Calculated properties

Compound	Symmetry	Case	Method	Remark	Result	measured
GeSb$_{2}$S$_{4}$	-	freestanding sheet	LDA	-	E$_{f}$ -0.28 eV/atom	-
In$_{2}$Al$_{2}$SbAsP$_{2}$	#25	1 + 1 superlattice	PBEsol	-	compression modulus 65 GPa	-
NaAuO	Cmme	-	SevenNet-l3i5 (machine-learned potential)	-	Debye temperature (elastic) 120.3 K	-
Li$_{4}$ZnFeO$_{4}$	#164	1 + 1 superlattice	PBEsol	doubtful	E$_{f}$ -1.59 eV/atom	-
InBr (indium monobromide)	#63	-	GW (G0W0 from LDA)	-	computed band-gap energy 1.39 eV	band gap = 2.13 eV (single crystal, 2 K, wavelength-modulated absorption)
GaS (gallium monosulfide)	-	freestanding sheet, two layers, parallel, S over a hollow	PBE+D3(BJ)	-	unit-cell parameter a 3.606 Å; mean distance to the closest neighbouring atom 2.356 Å; distance between the outermost atomic planes 12.39 Å; center-to-center interlayer distance 7.727 Å	-
In$_{2}$Al$_{2}$P$_{2}$BiSb	#6	3 + 3 superlattice	MACE-MPA-0 (machine-learned potential)	-	cell volume per atom 28.0 Å^3/atom	-
CdI$_{2}$ (cadmium diiodide)	-	freestanding sheet, two layers, parallel, I over Cd	PBE	-	electron affinity 4.02 eV	-
CsRbCu$_{2}$S$_{4}$	#38	3 + 3 superlattice	r²SCAN	doubtful	orientationally averaged effective hole mass (harmonic average) 2.506 m0	-
SnSeTe	-	freestanding sheet, two layers, turned 180°, Te over Te	PBE+D3(BJ)	doubtful	electron work function 5.34 eV	-
AlSbO$_{3}$	#221	-	PBEsol	-	cell volume per atom 10.3 Å^3/atom	-
SnO$_{2}$ (tin(IV) oxide)	-	freestanding sheet, two layers, turned 180°, O over Sn	HSEsol	-	computed band-gap energy 3.72 eV	-
InGaS$_{2}$	-	freestanding sheet, two layers, parallel, S over a hollow	LDA	-	computed band-gap energy 1.26 eV	-
Cd3ZnS2Te2	Pm	-	Stillinger-Weber (force field)	-	compression modulus 55 GPa	-
Al$_{3}$Ga$_{3}$P$_{2}$As$_{4}$	#31	2 + 2 superlattice	GFN1-xTB (tight binding)	-	cell volume per atom 22.4 Å^3/atom	-
HfSnH$_{4}$	#166	-	LDA	-	DOS within ~0.4 eV of E$_{F}$ 0.242 states/eV per atom	-
Bi2SeTe2	-	sheet, two layers, turned 180°, Te over Se	MS2	doubtful	electron affinity 5.30 eV	-
LaYAl$_{2}$O$_{6}$	#148	2 + 2 superlattice	SevenNet-0 (machine-learned potential)	-	cell volume per atom 10.8 Å^3/atom	-
TaNbW$_{2}$S$_{4}$Se$_{4}$	#6	2 + 2 superlattice	r²SCAN	-	DOS within ~0.4 eV of E$_{F}$ 0.399 states/eV per atom	-
Mg3SSe2	I-4m2	-	r²SCAN	-	theoretical density 2.920 g/cm^3; mean distance to the closest neighbouring atom 2.515 Å; unit-cell parameter a 4.135 Å; unit-cell parameter c 17.49 Å; mean interatomic distance between magnesium and its 4 nearest neighbouring atoms 2.530 Å	-
GaAlBiSb	#156	2 + 2 superlattice	PET-OMat-S (machine-learned potential)	-	cell volume per atom 31.9 Å^3/atom	-
Cd$_{2}$TeSe	#129	4 + 4 superlattice	PBE	-	cell volume per atom 26.3 Å^3/atom	-
La$_{2}$MnCoSiGe	#25	1 + 1 superlattice	PBEsol	-	total magnetic moment per atom 0.09 Bohr magnetons per atom	-
wurtzite GaSb	P63mc	-	r2SCANh	-	computed band-gap energy 0.89 eV	GaSb (P63mc): band gap = 0.84 eV (nanostructure, monochromated valence EELS onset)
PdFeCoNi	#47	-	EAM (force field)	-	Voigt–Reuss–Hill shear modulus 52.63 GPa; aggregate Young's modulus Y (VRH) 141.9 GPa; highest zone-center phonon frequency of the computed cell 268.5 cm^-1	-
InGaTe$_{2}$	-	freestanding sheet, two layers, parallel, Te over a hollow	PBE+D3(BJ)	-	unit-cell parameter a 4.185 Å; mean distance to the closest neighbouring atom 2.691 Å; distance between the outermost atomic planes 13.79 Å; center-to-center interlayer distance 8.479 Å	-
FeB (iron monoboride)	#62	-	r²SCAN	-	total magnetic moment per atom 0.89 Bohr magnetons per atom	saturation moment per atom = 0.56 μB (FeB type, bulk magnetic measurements)
Sb2SeTe2	-	sheet	PBE+D3(BJ)	-	unit-cell parameter a 4.160 Å; mean distance to the closest neighbouring atom 2.947 Å; distance between the outermost atomic planes 7.285 Å	-
HfZr3N4	Cmmm	-	r²SCAN	-	DOS within ~0.4 eV of E$_{F}$ 0.318 states/eV per atom	-
In2GaAs3	I-4m2	-	PBE	-	E$_{f}$ -0.25 eV/atom	-
PtO$_{2}$ (platinic oxide)	-	freestanding sheet, two layers, turned 180°, O over O	PBE+D3(BJ)	-	computed lowest direct band-gap energy E$_{dir}$ 1.984 eV	-
WMoSe$_{2}$S$_{2}$	#156	4 + 4 superlattice	rVV10	-	compression modulus 55 GPa	-